First-principles data

## AlPO4 (I-4), (001) in-plane biaxial strain of -2.25%, no out-of-plane cell relaxation
DFT (PBEsol) results
m_e*: 0.55 mₑ

## LiMnVF6 (P4_2nm), -0.75% (110) biaxial strain
r2SCAN meta-GGA results
atomic volume: 11.3 Å^3/atom
measured: unstrained LiMnVF6 (P42nm): volume 11.72 Å³/atom (293 K, diffraction)

## CdZnS2 (P-4m2)
BLYP results
ΔH_f: -0.83 eV atom⁻¹

## LiCuF2 (P4/mmm)
SevenNet-l3i5 (machine-learned potential) results
remark: doubtful: it relaxed to a cell whose proportions differ from the given one's by over 8%
lowest zone-center optical phonon frequency (negative if imaginary): -128.2 1/cm

## Sc2SeTe2, ultrathin sheet, +2.4% in-plane uniaxial strain perpendicular to the shortest lattice vector
HSE06 hybrid DFT results
E_vac − E_VBM: 5.70 eV

## Na2PdC2 (P-3m1), pressurized to 2.5 GPa
r2SCAN meta-GGA results
atomic volume: 16.8 Å^3/atom

## spinel Si3N4
PET-OMat-S (machine-learned potential) results
atomic volume: 8.4 Å^3/atom
measured: Si3N4 (P63/m): volume 10.39 Å³/atom (200 K, diffraction)

## CrNi2Pb3 (I4_1/amd)
DFT (PBE) results
lattice constant a: 8.866 Å
c lattice constant: 12.55 Å

## SnSb7 (R3m)
MACE-MPA-0 (machine-learned potential) results
G_Hill: 10.04 GPa
VRH-averaged elastic modulus E: 27.34 GPa
elastic constant C11: 65.28 GPa
elastic constant C12: 26.73 GPa
elastic constant C13: 23.54 GPa
elastic constant C33: 34.45 GPa

## Ti2VC3 (I4/mmm)
MACE-MPA-0 (machine-learned potential) results
bulk elastic modulus: 297 GPa

## RbYOSe (Pmm2)
DFT (PBEsol) results
atomic volume: 29.5 Å^3/atom

## LaBiAl2O6 (R3)
PET-OMat-S (machine-learned potential) results
bulk elastic modulus: 156 GPa

## TaRuCo2 (P4/mmm)
SevenNet-0 (machine-learned potential) results
G_Hill: 61.82 GPa
VRH-averaged elastic modulus E: 170.1 GPa
elastic constant C11: 307.6 GPa
elastic constant C12: 208.8 GPa
elastic constant C13: 190.7 GPa
elastic constant C33: 272.9 GPa

## Cd2Bi (Fmmm)
DFT (PBEsol) results
average DOS within approximately ±0.2 eV of the Fermi level: 0.456 states/eV per atom
Fermi-surface average of v_F: 9.577 10⁵ m/s

## GaS (R-3m)
r2SCAN+rVV10 results
atomic volume: 21.6 Å^3/atom
measured: GaS (P63/mmc): volume 21.57 Å³/atom (diffraction)

## V2Mo4Co7 (R-3m)
DFT (PBE) results
largest atomic spin magnetic moment: 0.970 Bohr magnetons

## simple cubic Sn, pressurized to 0.5 GPa
DFT (PBE) results
density of states at the Fermi level: 0.593 states/eV per atom
G_Hill: 12.22 GPa
VRH-averaged elastic modulus E: 33.85 GPa
elastic constant C11: 114.1 GPa
elastic constant C12: 16.35 GPa
elastic constant C44: 2.20 GPa
measured: Sn (I41/amd) at ambient pressure: Young's modulus 50 GPa (293 K, annealed); Sn (β-Sn (white), I41/amd) at ambient pressure: shear modulus 19.9 GPa

## Co2VMoO8 (C2/m)
PBE+U results
largest atomic spin magnetic moment: 2.830 Bohr magnetons

## GaB2N2As (P3m1)
DFT (PBEsol) results
calculated bandgap energy: 0.00 eV

## ZrSiC2 (P63mc)
DFT (PBE) results
calculated direct gap E_g,dir: 0.698 eV

## MgZn5S6 (P3m1)
DFT (PBE) results
ΔH_f: -0.92 eV atom⁻¹

## Ge7Se6Te (C2/m), at 1.5 GPa
r2SCAN meta-GGA results
lattice constant a: 17.35 Å
cell parameter along the b axis: 3.982 Å
c lattice constant: 9.726 Å
theoretical density: 5.915 g/cm³
mean nearest-neighbour (NN) spacing: 2.768 Å
volumetric change: -2.533 %

## ZrTi2Zn2Sn2 (Fmmm), -1% biaxial strain in the (010) plane
PET-OMAD-S (machine-learned potential) results
E(ε) − E(0): 2.809 meV per atom
average in-plane stress (tensile positive): -2.540 GPa

## CdI2-type HfS2, +1.5% (0001) biaxial strain
r2SCAN meta-GGA results
calculated direct gap E_g,dir: 1.765 eV

## MoWSe4, ultrathin sheet
r2SCAN meta-GGA results
calculated direct gap E_g,dir: 1.562 eV

## V2Ni (Fm-3m), pressurized to 3 GPa
r2SCAN meta-GGA results
average DOS within approximately ±0.2 eV of the Fermi level: 1.778 states/eV per atom
Fermi-surface average of v_F: 2.413 10⁵ m/s

## Pb2Sn2Se3S (I4/mmm), pressurized to 2 GPa
DFT-LDA results
atomic volume: 25.1 Å^3/atom

## BaSnO2 (R3m)
PBE0@PBE results
calculated bandgap energy: 3.30 eV

## MgLa2TiO6 (P4/mmm)
r2SCAN meta-GGA results
atomic volume: 12.0 Å^3/atom
measured: MgLa2TiO6 (P21/c): volume 12.10 Å³/atom (diffraction)

## InGaS2, sheet, on the lattice of InGaSe2
HSE06@PBE results
remark: doubtful
E_vac − E_VBM: 6.55 eV

## WTe2, sheet, +2% biaxial strain in its plane
WC results
E(ε) − E(0): 9.848 meV per atom
average in-plane stress (tensile positive): 2.067 N/m

## YTaSe4 (P-6m2)
r2SCAN+rVV10 results
average DOS within approximately ±0.2 eV of the Fermi level: 1.065 states/eV per atom